First-principles data

Q: What does r2SCAN+rVV10 with HSE06 band edges give for Fm-3m Au(111) on P-3m1 HfSe2(0001) (remark: this method failed a lab check: a barrier's change between two metals on one substrate)?
A: The Schottky barrier Φ_n is 0.205 eV and the Schottky barrier Φ_p is 0.794 eV.

Task: estimate the r²SCAN result for forsterite (Mg2SiO4) [Pnma].
Answer: volume per atom 10.3 Å3/atom
In experiments on it, the volume is 10.31 Å³/atom (77 K, diffraction).

Q: What does r2SCAN+rVV10 give for Fm-3m Au(111) on R-3m RbTmS2(0001), fit 2?
A: The shortest interatomic distance across the interface is 3.45 Å and the interface dipole is 3.46 eV.

Task: estimate the r2SCAN+rVV10 result for NbTe2(20-1) on top of Ca2Ge(001).
Answer: shortest interatomic distance across the interface 2.76 Å and interface dipole 2.27 eV

Q: What does r²SCAN give for orthorhombic Mg2VN3 [Cmc21, #36]?
A: The modulus of rigidity (G) is 58 GPa and the Young's modulus E is 153 GPa.

Task: estimate the r2SCAN+rVV10 with HSE06 band edges result for a Ba4As2O(001)/4H SiC(11-20) junction.
Answer: valence band step from SiC to Ba4As2O 0.904 eV and conduction band step from SiC to Ba4As2O -1.10 eV

Task: estimate the r2SCAN+rVV10 with HSE06 band edges result for Mg(10-10) on top of SrSe(100) (remark: this method failed a lab check: a barrier's change between two metals on one substrate).
Answer: Schottky barrier Φ_n 0.750 eV and Schottky barrier Φ_p 2.19 eV

Task: estimate the HSE06 + spin-orbit coupling result for the Si1−xGex (x = 0.3125)–Si1−xGex (x = 0.125) heterointerface, strained to Si (001).
Answer: conduction band step from Si0.6875Ge0.3125 to Si0.875Ge0.125 -0.0682 eV, valence band step from Si0.875Ge0.125 to Si0.6875Ge0.3125 0.194 eV, calculated E_g(Si0.6875Ge0.3125) 0.896 eV and calculated E_g(Si0.875Ge0.125) 1.02 eV

Task: estimate the r2SCAN+rVV10 result for Al(111) on top of PtF4(100) (remark: this method failed a lab check: work of separation).
Answer: interface separation energy 2.26 J/m^2

Task: estimate the r2SCAN+rVV10 with HSE06 band edges result for Cu(100) on top of MgGeO3(110), lattice match 2 (remark: this method failed a lab check: a barrier's change between two metals on one substrate).
Answer: Schottky barrier Φ_n 0.707 eV and Schottky barrier Φ_p 3.88 eV

Q: What does r²SCAN give for monoclinic Zr2Ni2Si3 [C2/m, #12]?
A: The theoretical density is 5.97 g/cc, the energy above the lowest-energy combination of other phases is 158 meV per atom, the cohesive energy is 5.68 eV atom⁻¹ and the total density of states (TDOS) at E_F is 0.49 per eV per atom.

Q: What does r2SCAN+rVV10 give for P212121 BaSiO3(001) on P-3m1 CaMg2Bi2(01-11), fit 3?
A: The interface separation energy is 0.355 J/m^2, the shortest interatomic distance across the interface is 2.13 Å and the interface dipole is -1.60 eV.